DFT results

compound; symmetry; case; experiment; functional; remark; highest optical phonon frequency at Γ [cm-1]
Bi2AlGaO6; R3; -; -; MACE-MPA-0 (machine-learned potential); without LO-TO splitting; 647
cubic WO3; -; -; -; PBEsol; without LO-TO splitting; 563
monoclinic ordered Ge0.25Si0.75; P2/m; biaxially strained by -2.4% in the (100) plane, cell otherwise fixed; Ge0.25Si0.75 (diamond-type random alloy, Fd-3m): highest zone-centre phonon = 502 cm⁻¹ (film, 300 K, Raman scattering); Tersoff (force field); without LO-TO splitting; 558
cubic perovskite NbSrO3; Pm-3m; external pressure of 5 GPa; -; RPBE; without LO-TO splitting; 606
trigonal ordered Ge0.375Si0.625; P3m1; biaxially strained by -1.5% in the (0001) plane, cell otherwise fixed; -; PET-MAD-S 1.6 (machine-learned potential); without LO-TO splitting; 504
Mo2Se3Te; P3m1; +0.75% biaxial strain in the (0001) plane; -; PBE+D3(BJ); without LO-TO splitting; 340
hexagonal InTe; P6_3/mmc; -; -; r2SCAN+rVV10; without LO-TO splitting; 207
cubic C; Fd-3m; +3% strain applied along the [001] axis; unstrained C (diamond, Fd-3m): highest zone-centre phonon = 1332 cm⁻¹ (single crystal, T2g, Raman); PBEsol; without LO-TO splitting; 1281
marcasite-type RuTe2; -; +3.6% strain applied along the [100] axis; unstrained RuTe2 (Pa-3): highest zone-centre phonon = 247 cm⁻¹ (single crystal, 80 K, far-infrared reflectance peak); PET-MAD-S 1.6 (machine-learned potential); without LO-TO splitting; 216
wurtzite ZnTe; -; -; ZnTe (F-43m): highest zone-centre phonon = 176.8 cm⁻¹ (inelastic neutron scattering at room temperature); PBE; without LO-TO splitting; 171
B1-MoN; -; -; -; SevenNet-0 (machine-learned potential); without LO-TO splitting; 302
InP; -; -; highest zone-centre phonon = 306.9 cm⁻¹ (zinc blende (B3), confocal micro-Raman); GFN1-xTB (tight binding); without LO-TO splitting; 332
NbMo; Cmmm; -; -; LDA; without LO-TO splitting; 257
layered hexagonal ScN; -; -; ScN (Fm-3m): highest zone-centre phonon = 340.7 cm⁻¹ (film, spectroscopic ellipsometry); RPBE; without LO-TO splitting; 487
tetragonal In3SbP2; I-4m2; -0.5% (110) biaxial strain; In3SbP2 (alloy, F-43m): highest zone-centre phonon = 295 cm⁻¹ (film, room-temperature Raman scattering); WC; without LO-TO splitting; 301
trigonal ordered Hg0.5Zn0.5S; P3m1; -; -; PET-MAD-S 1.6 (machine-learned potential); without LO-TO splitting; 323
high quartz (SiO2); -; +0.5% strain applied along the [0001] axis; unstrained SiO2 (rutile (stishovite), P42/mnm): highest zone-centre phonon = 967 cm⁻¹ (Raman scattering); PBE; without LO-TO splitting; 1162
orthorhombic TiSiO4; Cmmm; same cell size and shape as GeSiO4; -; PBE; without LO-TO splitting; 895
orthorhombic ordered Al0.5Ga0.5BN2; Amm2; +2% strain applied along the [001] axis; -; PBEsol; without LO-TO splitting; 934
rhombohedral ordered GaP0.5As0.5; R3m; same cell size and shape as In2PAs; -; PBE; without LO-TO splitting; 253
monoclinic ordered Sn0.5Ge0.5Si2N4; Pm; -; -; PET-MAD-S 1.6 (machine-learned potential); without LO-TO splitting; 1050
hexagonal LiRbSO4; P6_3; -; -; PBE; without LO-TO splitting; 1118
SnSSe; -; sheet, +0.8% biaxial strain in its plane; -; PET-MAD-S 1.6 (machine-learned potential); without LO-TO splitting; 329
TaNbCSi; R3m; -; -; PBE; without LO-TO splitting; 663
rhombohedral ordered AlAs0.75Sb0.25; R3m; external pressure of 4 GPa; -; PBE; without LO-TO splitting; 391
hexagonal Re3N2S3; P-62m; -; -; PET-OMAD-S (machine-learned potential); without LO-TO splitting; 513
rutile SnO2; P4_2/mnm; +1% (001) biaxial strain; unstrained SnO2 (rutile, P42/mnm): highest zone-centre phonon = 779.5 cm⁻¹ (powder, 80 K, Raman spectroscopy); PBE; without LO-TO splitting; 690
trigonal YAlO3; P3m1; -; -; SevenNet-0 (machine-learned potential); without LO-TO splitting; 777
cubic GaAuLi2; F-43m; -; -; r²SCAN; without LO-TO splitting; 395
zinc-blende AlP; -; +3.6% strain applied along the [110] axis; unstrained AlP (F-43m): zone-centre TO phonon = 13.2 THz; GFN1-xTB (tight binding); without LO-TO splitting; 368
Au2C3I; R-3m; -; -; SevenNet-l3i5 (machine-learned potential); without LO-TO splitting; 815
hexagonal GaRbSiO4; P6_3; -; -; MACE-MPA-0 (machine-learned potential); without LO-TO splitting; 1044